{"compound": "CuAu-I ordered In0.5Ga0.5As", "space_group": "P-4m2, tetragonal", "method": "r2SCAN", "remark": "without LO-TO splitting", "highest Γ-point phonon frequency [1/cm]": 243}
{"compound": "monoclinic Hg1 S2 Sn1", "space_group": "C2, monoclinic", "method": "optB88-vdW", "conduction-band effective mass [m0]": 0.21}
{"compound": "rock-salt PbSe", "space_group": "Fm-3m, cubic", "system": "uniaxially strained by -1.2% along [111]", "method": "PET-OMAD-S (machine-learned potential)", "E(ε) − E(0) [meV/atom]": 0.353, "applied uniaxial stress (σ > 0 for tension) [GPa]": -0.325}
{"compound": "D019 Ti3Sn", "space_group": "P63/mmc, hexagonal", "method": "CHGNet 0.3.0 (machine-learned potential)", "volume per atom [Å³/atom]": 18.0}
{"compound": "trigonal Ge1 In1 O3", "space_group": "P-31m, trigonal", "method": "PBEsol", "directionally averaged hole effective mass (harmonic mean) [m0]": 0.805, "GH [GPa]": 43.39, "Young's modulus E in the Hill approximation [GPa]": 114.8, "elastic tensor component C11 [GPa]": 207.0, "elastic tensor component C12 [GPa]": 84.60, "elastic tensor component C13 [GPa]": 67.77}
{"compound": "delafossite CuGaO2", "space_group": "R-3m", "system": "-0.8% uniaxial strain along [0001]", "method": "PBEsol", "static dielectric constant ε0": 10.3}
{"compound": "L12 TiPd3", "space_group": "Pm-3m", "system": "+1.5% biaxial strain in the (111) plane, other dimensions held", "method": "r2SCAN", "remark": "without LO-TO splitting", "highest Γ-point phonon frequency [1/cm]": 203}
{"compound": "rhombohedral O1 Ti3", "space_group": "R-3c, rhombohedral", "method": "LDA", "remark": "without LO-TO splitting", "highest Γ-point phonon frequency [1/cm]": 583}
{"compound": "Cd2HgZnSe4", "space_group": "Cm", "method": "WC", "remark": "doubtful: the gap is so narrow that the bands may be inverted", "directionally averaged hole effective mass (harmonic mean) [m0]": 0.075}
{"compound": "Rb2AgInCl6 double perovskite", "method": "r2SCAN", "density [g/cm3]": 3.566, "average nearest-neighbor distance [Å]": 2.772, "lattice parameter along the a axis [Å]": 10.41, "⟨d⟩ from the In site to its 6 NNs [Å]": 2.525}
{"compound": "trigonal As1 Rb1 Sn1", "space_group": "P3m1, trigonal", "method": "PET-MAD-S 1.6 (machine-learned potential)", "GH [GPa]": 16.19, "Young's modulus E in the Hill approximation [GPa]": 40.62, "elastic tensor component C11 [GPa]": 53.42, "elastic tensor component C12 [GPa]": 13.75, "elastic tensor component C13 [GPa]": 17.33, "elastic tensor component C33 [GPa]": 44.57}
{"compound": "FeB-type MnB", "system": "(100) in-plane biaxial strain of -2%", "method": "r2SCAN", "lattice parameter along the a axis [Å]": 5.574, "unit-cell parameter b [Å]": 2.898, "unit-cell parameter c [Å]": 4.025, "density [g/cm3]": 6.718, "average nearest-neighbor distance [Å]": 1.957, "shortest Mn nearest-neighbour distance [Å]": 2.139, "measured": "MnB (Pnma): a = 5.563, b = 2.977, c = 4.147 Å (300 K, diffraction, on the paper's own axes); unstrained MnB (orthorhombic, Pnma): density = 6.45 g/cm³ (298 K)"}
{"compound": "monoclinic Ba2 Se3 Sr4 Te3", "space_group": "C2/m, monoclinic", "method": "vdW-DF3-opt1", "remark": "doubtful", "conduction-band effective mass [m0]": 0.36}
{"compound": "tetragonal Ba1 Cu2 P2", "space_group": "I4/mmm, tetragonal", "method": "r2SCAN", "volume per atom [Å³/atom]": 19.3}
{"compound": "rhombohedral O9 Se4", "space_group": "R-3, rhombohedral", "system": "-3% biaxial strain parallel to (0001), zero out-of-plane strain", "method": "rVV10", "E(ε) − E(0) [meV/atom]": 11.82, "mean biaxial stress (tension positive) [GPa]": -5.519}
{"compound": "trigonal Al6 P5 Sb1", "space_group": "P3m1, trigonal", "method": "optB88-vdW", "calculated energy band gap [eV]": 0.43}
{"compound": "trigonal K2 Pb1 Se2", "space_group": "P-3m1, trigonal", "method": "PBEsol", "frequency of the lowest Γ-point optical mode (negative values denote imaginary frequencies) [1/cm]": 19.61, "mean clamped-ion dielectric constant": 7.149, "polarization-averaged long-wavelength refractive index": 2.674}
{"compound": "tetragonal Al1 Cu1 V2", "space_group": "P4/mmm, tetragonal", "method": "HSE06", "volume per atom [Å³/atom]": 13.0}
{"compound": "orthorhombic Cd1 N1 Zr2", "space_group": "Cmcm, orthorhombic", "method": "HISS", "calculated energy band gap [eV]": 0.00}
{"compound": "SrAuP", "space_group": "P-6m2", "method": "HSE06", "frequency of the lowest Γ-point optical mode (negative values denote imaginary frequencies) [1/cm]": 100.8}
{"compound": "rock-salt HfC", "system": "+3% biaxial strain parallel to (111), zero out-of-plane strain", "method": "r2SCAN", "density of states within about 0.2 eV of the Fermi energy [states/eV per atom]": 0.126, "E(ε) − E(0) [meV/atom]": 40.73, "mean biaxial stress (tension positive) [GPa]": 16.32}
{"compound": "tetragonal Hf2 W1", "space_group": "I4/mmm, tetragonal", "method": "MACE-MPA-0 (machine-learned potential)", "remark": "without LO-TO splitting", "highest Γ-point phonon frequency [1/cm]": 122}
{"compound": "monoclinic Br1 Cl1 H2 O2 Rb4", "space_group": "Pm, monoclinic", "method": "r2SCAN", "highest Γ-point phonon frequency of the simulation cell [1/cm]": 3769, "enthalpy of mixing ΔH_mix from the P21/m end members Rb2HOBr and Rb2HOCl [meV/atom]": 2.221}
{"compound": "TiHfIr2", "space_group": "P4/mmm", "method": "SevenNet-l3i5 (machine-learned potential)", "volume per atom [Å³/atom]": 16.5}
{"compound": "monoclinic Pb6 S1 Se5", "space_group": "C2/m, monoclinic", "system": "+1% biaxial strain parallel to (100), zero out-of-plane strain", "method": "HSE06", "calculated direct band gap [eV]": 0.875, "E(ε) − E(0) [meV/atom]": 2.054, "mean biaxial stress (tension positive) [GPa]": 1.114}
{"compound": "monoclinic As1 Bi1 Se1", "space_group": "C2/m, monoclinic", "method": "LDA", "volume per atom [Å³/atom]": 26.3}
{"compound": "rhombohedral Al2 Au1 Zn3", "space_group": "R-3m, rhombohedral", "method": "MACE-MPA-0 (machine-learned potential)", "frequency of the lowest Γ-point optical mode (negative values denote imaginary frequencies) [1/cm]": -71.40}
{"compound": "rhombohedral In1 Se3 Y1", "space_group": "R3m, rhombohedral", "method": "rev-vdW-DF2", "calculated direct band gap [eV]": 0.702}
{"compound": "beta-Ge3N4", "space_group": "P63/m, hexagonal", "system": "(10-10) in-plane biaxial strain of -1%", "method": "PET-OMat-S (machine-learned potential)", "volume per atom [Å³/atom]": 12.5}
{"compound": "Au3NbSe2STe", "space_group": "Cm", "method": "HISS", "directionally averaged hole effective mass (harmonic mean) [m0]": 0.403, "GH [GPa]": 18.77, "Young's modulus E in the Hill approximation [GPa]": 47.29, "highest Γ-point phonon frequency of the simulation cell [1/cm]": 402.0, "enthalpy of mixing ΔH_mix from the R3m end members Au3NbSe3Te and Au3NbS3Te [meV/atom]": -1.642, "νH": 0.260}
{"compound": "tetragonal Cu1 Rh1 Ti4", "space_group": "P4/mmm, tetragonal", "method": "PET-OMat-S (machine-learned potential)", "E_f [eV atom⁻¹]": -0.36}
{"compound": "orthorhombic ordered MoSi0.5Ge0.5", "space_group": "Cmmm, orthorhombic", "method": "PBEsol", "bulk modulus K [GPa]": 200}